[r²SCAN] Ta4Cr3Fe (space group #47): average spin moment per Fe atom including induced moments = 0.81 μ_B
[r2SCAN + SOC] Tl3SbS4 (space group #2): intrinsic S at T = 900 K along the principal axis with the smallest σ = -126 μV K⁻¹
[r2SCAN+rVV10 with HSE06 band edges] Pt2SnS6 (space group #12), interstitial Pt (remark: further charges may be stable): (2+/0) thermodynamic transition level above the valence band edge = 0.97 eV, (2+/0) thermodynamic transition level below the conduction band edge = 0.96 eV
[r²SCAN] NaPdHg (space group Imma): EFG V_zz (Hg) = -39.6 ×10²¹ V/m², asymmetry parameter of the electric field gradient at Hg = 0.55, magnitude of C_Q(Hg) = 371 MHz, highest ν_NQR(Hg) = 195 MHz
[G0W0@PBE] BaCu2GeS4 (space group #152), structure from r2SCAN relaxation: calculated band gap = 2.29 eV; vs experiment: band gap 2.47 eV (powder)
[DD-RSH-CAM] AlGeP (space group P3m1), interstitial H: (+/-) thermodynamic transition level above the valence band edge = 0.68 eV, (+/-) thermodynamic transition level below the conduction band edge = 0.63 eV
[r2SCAN with HSE06 band edges] Ba2SrO3 (space group #71), La replacing Ba, optimal growth conditions for forming the defect (remark: further charges may be stable): formation energy with the Fermi level at midgap = -1.51 eV
[r2SCAN with HSE06 band edges] orthorhombic barium metasilicate, Al replacing Si: (+/0) thermodynamic transition level above the valence band edge = 0.91 eV